CdZnO2 [P-4m2, No. 115] | PET-OMAD-S (machine-learned potential) (remark: without LO-TO splitting) | highest optical phonon frequency at Γ: 491 1/cm
Cu2ZnSnS3Se [P1, No. 1] | r²SCAN (remark: without LO-TO splitting) | highest optical phonon frequency at Γ: 333 1/cm
MoRh2Zn [I4/mmm, No. 139] | PBEsol (remark: without LO-TO splitting) | highest optical phonon frequency at Γ: 221 1/cm
VW2 [C2/m, No. 12] | r²SCAN (remark: without LO-TO splitting) | highest optical phonon frequency at Γ: 296 1/cm
Sn2PtSe6 [P-31m, No. 162], biaxially strained by +1.5% in the (0001) plane, cell otherwise fixed | LDA (remark: without LO-TO splitting) | highest optical phonon frequency at Γ: 229 1/cm
Sn2HfSiO8 [Imm2, No. 44] | r²SCAN (remark: without LO-TO splitting) | highest optical phonon frequency at Γ: 833 1/cm
W2Al [I4/mcm, No. 140] | PBEsol (remark: without LO-TO splitting) | highest optical phonon frequency at Γ: 545 1/cm
MgHg2Zn3S6 [P3m1, No. 156], pressure: 2 GPa | HSE06 (remark: without LO-TO splitting) | highest optical phonon frequency at Γ: 400 1/cm
ZnS (zinc sulphide) [P6_3mc, No. 186], pressure: 10 GPa | r²SCAN (remark: without LO-TO splitting) | highest optical phonon frequency at Γ: 389 1/cm [observed: ZnS (F-43m) at ambient pressure: highest zone-centre phonon 277 cm⁻¹ (Raman scattering at room temperature)]
4H-silicon carbide, -1% (11-20) biaxial strain | r²SCAN (remark: without LO-TO splitting) | highest optical phonon frequency at Γ: 949 1/cm [observed: unstrained SiC (3-layer polytype, F-43m): highest zone-centre phonon 795 cm⁻¹ (Raman)]
Mg4CuTl [I422] | PET-OMat-S (machine-learned potential) (remark: without LO-TO splitting) | highest optical phonon frequency at Γ: 239 1/cm
Ca2V2O7 (calcium pyrovanadate) [P-1, No. 2] | r²SCAN (remark: without LO-TO splitting) | highest optical phonon frequency at Γ: 945 1/cm
BeCd2SSe2 [P3m1, No. 156] | r²SCAN (remark: without LO-TO splitting) | highest optical phonon frequency at Γ: 356 1/cm
Cu2Ga2STe3 [C2, No. 5] | PET-OMat-S+D3(BJ) (machine-learned potential) (remark: without LO-TO splitting) | highest optical phonon frequency at Γ: 301 1/cm
Ti3LiAl2 [Cmmm, No. 65] | HSE12s (remark: without LO-TO splitting) | highest optical phonon frequency at Γ: 429 1/cm
Nb2Pb [I4/mmm, No. 139] | SevenNet-0 (machine-learned potential) (remark: without LO-TO splitting) | highest optical phonon frequency at Γ: 167 1/cm